| crystal | symmetry | functional | remark | result | experiment |
|---|---|---|---|---|---|
| orthorhombic Si2O3F2 | Fdd2 | HSE06 | - | theoretical energy gap 7.96 eV | - |
| infinite-layer CuCaO2 | - | r²SCAN | - | vF (rms) 7.03 10⁵ m/s; difference between the largest and smallest ωp from the r²SCAN meta-GGA 4.69 eV | - |
| BaIr2In9 | P6/mmm | PBEsol | - | atomic volume 24.3 Å3/atom | volume = 24.16 Å³/atom (293 K, diffraction) |
| CaAlSiN3 | Cc | r²SCAN | without LO-TO splitting | highest Γ-point phonon frequency 925 cm-1 | - |
| cubic PdLi2As | F-43m | linear response in r²SCAN | - | λep 0.77 | - |
| monoclinic Be2MgCl6 | C2 | LDA | - | TDDFT absorption depth at 30.4 nm 344.6 nm; TDDFT absorption depth at 58.4 nm 11.3 nm; reflectivity at 30.4 nm (TDDFT) 0.29 %; reflectivity at 58.4 nm (TDDFT) 9.0 %; 1/e absorption depth at 30.4 nm normalised to that at 58.4 nm 30.5 | - |
| hexagonal SnTiRa2O6 | P6_3mc | HSE06 | - | theoretical energy gap 4.48 eV | - |
| Lu2PbC | P63/mmc | r²SCAN | - | net magnetic moment μ 0.00 μB per atom | - |